First-principles data

DFT-r2SCAN run on B2 YSb finished: ratio of the second-largest to the largest principal plasma energy = 1, integrated solar absorptance A_sol of an optically flat surface = 50 %, luminous transmittance in daylight (10 nm film) = 35 %, −ε1/ε2 at 633 nm = 0.00, reflectivity at 633 nm = 35 %, difference in reflectivity between polarization directions at a wavelength of 633 nm = 0 points
DFT-r2SCAN run on hexagonal cobalt niobium sulfide (CoNb₃S₆) (P6₃22), (0001) facet finished: surface formation energy = 0.6 J/m2
AMSET without the carriers' screening of phonons (r²SCAN's bands fitted to HSE06's, with spin-orbit coupling) run on rhombohedral Sb₂TeS₂ (R3̄m) finished: AMSET-predicted Seebeck coefficient α at nh = 10¹⁹ cm⁻³ and T = 600 K = 464 μV K⁻¹, inverse hole lifetime due to polar phonons in the impurity-free crystal at 600 K = 177.8 per ps, POP share of the total hole scattering rate at 600 K (pure crystal) = 81 %, electrical conductivity σ computed with AMSET for 10¹⁹ cm⁻³ hole doping at 600 K = 23 S/cm
DFT-r2SCAN run on Sr2Rh6P5 (I4/mmm) finished: ρ(300 K) = 33 micro-ohm cm
a fit to the RPA's screening (on r²SCAN's bands) run on chalcopyrite AlCuSe₂ finished: range-separation parameter = 1.22 Å⁻¹
DFT-r2SCAN run on Sc5AsSe4 (Immm) finished: shear modulus μ = 49 GPa, Young's modulus of elasticity = 125 GPa
r²SCAN+rVV10 run on Tl2Sb3Te6 (R-3m) finished: bulk modulus K = 35 GPa
DFT-r2SCAN run on AcOBr (P4/nmm) finished: κ_lat along the highest-conductivity axis (T = 300 K, r2SCAN+rVV10) = 6.66 W/m-K
DFT-PBEsol run on Mn3CoSi (P213) finished: shear modulus μ = 111 GPa, Young's modulus of elasticity = 282 GPa
DFT-r2SCAN run on monoclinic CuSi₂P₃ (Cc) finished: magnetization M = 0.0 μB/atom
DFT-HSE06 run on trigonal barium manganese arsenide (BaMn₂As₂) (P3̄m1) finished: calculated E_gap = 0.8 eV [experiment: BaMn2As2 (I4/mmm): band gap 0.86 eV (single crystal, infrared transmission)]
DFT-r2SCAN run on ErPdIn (P-62m) finished: r2SCAN square-wire resistivity ρ (w = 8 nm, T = 300 K, any SOC correction included) = 32.4 micro-ohm cm, electron transport relaxation time τtr at room temperature (Drude model, r2SCAN, incl. any SOC correction) = 6.7 fs, phonon contribution to the electrical resistivity at 77 K (Ziman formula) = 10.06 micro-ohm cm, unscreened free-carrier plasma energy (r2SCAN meta-GGA, any SOC correction included) = 3.91 eV, phonon-limited TCR at room temperature (r2SCAN, including any SOC correction) = 0.344 % per K, ρ_max/ρ_min over directions (r2SCAN, SOC-corrected where applicable) = 2.62
DFT-r2SCAN run on Lu4MgGe4 (Pnma) finished: volume = 21 A^3/atom
r²SCAN+rVV10 run on schiavinatoite (NbBO₄) finished: calculated Eg^dir = 3.18 eV
Boltzmann equation in r²SCAN run on tetragonal silver indium gallium sulfide (Ag₂InGaS₄) (I4̄) finished: relative coherence contribution to the lattice thermal conductivity at room temperature (r2SCAN) = 12.75 %, κL anisotropy (max/min) at room temperature from the r²SCAN phonon BTE = 1.14, 300 K lattice thermal conductivity (LTC) in the lowest-κ direction from r2SCAN Boltzmann transport calculations = 0.74 W/m-K, mean relative phonon linewidth at room temperature (r2SCAN) = 3.5 %, directionally averaged lattice thermal conductivity κL at room temperature from the r2SCAN phonon BTE = 0.81 W/m-K
DFT-r2SCAN run on ZnBeGe2N4 (I-4) finished: volumetric mass density = 5.59 g/cm^3, energy above the convex hull of competing phases = 38 meV atom⁻¹, cohesion energy = 4.54 eV/atom
G0W0@r²SCAN (with r²SCAN's spin-orbit coupling added) run on Sr3Al3TaSi2O14 (P321) finished: calculated minimum direct band gap (G0W0+SOC) = 7.54 eV, calculated Eg,dir − Eg (G0W0+SOC) = 0.05 eV
DFT-HSE06 run on orthorhombic magnesium tantalum nitride (Mg₂TaN₃) (Cmc2₁) finished: calculated E_gap = 4.2 eV
r²SCAN+rVV10 run on orthorhombic BiSrO₂Cl (Cmcm) finished: enthalpy of formation = -2.3 eV/atom
DFT-r2SCAN run on rhombohedral holmium cobalt oxide (Ho₃CoO₆) (R3̄) (remark: 4f moments left out) finished: magnetization M = 0.0 μB/atom
r²SCAN, for the best-conducting or the mean polarisation run on NaCl-type TbTe (remark: above a zero of ε1 at 2.35 eV that is too damped to count) finished: Epl of the lowest plasmon mode (best-conducting or average polarization) = 13.82 eV
Boltzmann equation in r²SCAN+rVV10 run on tetragonal magnesium mercury zinc telluride (MgHg₂ZnTe₄) (I4̄) finished: wave-like tunneling fraction of the lattice thermal conductivity at room temperature from the Boltzmann transport equation with r2SCAN = 9.00 %, κL anisotropy (max/min) at room temperature from the r²SCAN phonon BTE = 1.03, 300 K lattice thermal conductivity (LTC) in the lowest-κ direction from r2SCAN Boltzmann transport calculations = 0.82 W/m-K, r2SCAN Boltzmann-equation mean phonon linewidth relative to frequency at room temperature = 4.50 %, direction-averaged lattice thermal conductivity κL at room temperature from dispersion-corrected r2SCAN = 0.84 W/m-K
AMSET without the carriers' screening of phonons (r²SCAN's bands fitted to HSE06's, with spin-orbit coupling) run on chalcopyrite SnZnP₂ finished: μp at 900 K from AMSET = 51 cm2/V·s, maximum p-type power factor at 900 K from AMSET = 67.2 μW/(cm K²), AMSET-predicted Seebeck coefficient α at nh = 10¹⁹ cm⁻³ and T = 900 K = 482 μV K⁻¹, figure of merit zT at 900 K and optimal hole doping, using an assumed value of κl = 2.10, AMSET-calculated p-type mobility at 900 K along the axis with the second-highest mobility = 52 cm2/V·s, inverse hole lifetime due to polar phonons in the impurity-free crystal at 900 K = 60.8 per ps
DFT-r2SCAN run on cubic Ti₃SiO₈ (P4̄3m) finished: volumetric mass density = 4.59 g/cm^3, energy above the convex hull of competing phases = 166 meV atom⁻¹, cohesion energy = 6.54 eV/atom
DFT-r2SCAN run on orthorhombic La-Ni-Rh compound LaNi₃Rh₂ (Cmmm) finished: ρph(300 K) along the best-conducting direction (r2SCAN, SOC-corrected where applicable) = 24.34 micro-ohm cm
DFT-r2SCAN run on triclinic palladium copper antimonide (Pd₄Cu₅Sb) (P1̄) finished: rms Fermi velocity = 6.64 10⁵ m/s, plasma frequency ωp along a = 5.76 eV, plasma energy along the b direction = 4.35 eV, ωp,c = 4.37 eV
r²SCAN+rVV10 run on ilmenite-type ZnGeO₃ (R3̄) finished: bulk modulus K = 203 GPa
G0W0@HSE06 with spin-orbit coupling run on tetragonal calcium gold antimonide (Ca₄Au₃Sb) (I4/mmm) finished: G₀W₀ margin of the topological class = 0.70 eV
DFT-r2SCAN run on monoclinic scandium sulfide (Sc₆S₅) (C2/m) finished: volumetric mass density = 3.48 g/cm^3, energy above the convex hull of competing phases = 4 meV atom⁻¹, cohesion energy = 5.45 eV/atom, electronic density of states at the Fermi level N(EF) = 0.44 per eV per atom
r²SCAN+rVV10 run on (112)-oriented tetragonal Li-Sr-Bi compound Li₂SrBi₂ surface (P4/nmm) finished: surface formation energy = 0.6 J/m2
r²SCAN+rVV10 run on orthorhombic sodium strontium zinc silicide (NaSrZn₃Si) (Fmmm) finished: magnetization M = 0.0 μB/atom
DFT-HSE06 run on ZnNiF6 (R-3) finished: calculated Eg^dir = 3.70 eV